Computed values

compound & symmetry & system & theory & remark & result & lab value \\
\hline
chalcopyrite zinc silicon diphosphide & - & - & r2SCAN+rVV10 & - & bulk modulus 96 GPa & bulk modulus 97.5 GPa (powder) \\
orthorhombic Eu₃Sb₄S₉ & Pnma & on the r2SCAN structure & HSE06 & - & calculated smallest direct gap 0.49 eV & - \\
trigonal AgTlSe₂ & P3̄1m & - & HSE06+D3 & - & E_f 0.18 eV/atom & - \\
cubic trieuropium tetrasulfide & I4̄3d & - & PBE0 & in its own antiferromagnetic order & net magnetization 0.00 Bohr magnetons per atom & - \\
skutterudite iridium triarsenide & - & - & r2SCAN, corrected for spin-orbit coupling & - & E_f -0.49 eV/atom & - \\
orthorhombic cesium lead tribromide & - & - & PBE & - & stiffness matrix element C33 20.7 GPa; stiffness matrix element C44 5.1 GPa; stiffness matrix element C66 6.1 GPa & - \\
orthorhombic VAgCs₂S₄ & Fddd & - & PBEsol & - & a 5.720 Å; b-axis length 13.947 Å; unit cell dimension c 23.974 Å & a = 5.846, b = 13.943, c = 24.241 Å (diffraction, on the paper's own axes) \\
cubic Laves phase cerium dialuminide & - & - & r2SCAN & - & a 7.959 Å & a = 8.06 Å (C15 (Cu2Mg type), diffraction) \\
fcc calcium metal & - & - & BLYP & - & a 5.539 Å & a = 5.56 Å (fcc, X-ray diffraction) \\
tetragonal copper iron diselenide & P4̄2m & - & OFR2 & - & spin magnetic moment μ_S on the iron atom 2.77 μ_B & - \\
ZrPt & Cmcm & - & B3LYP & - & cell volume per atom 19.7 Å³/atom & ZrPt (Pm-3m): volume 18.13 Å³/atom (diffraction) \\
orthorhombic Au₃Y & Pmmn & - & r2SCAN & - & crystal cohesive energy 4.36 eV/atom & - \\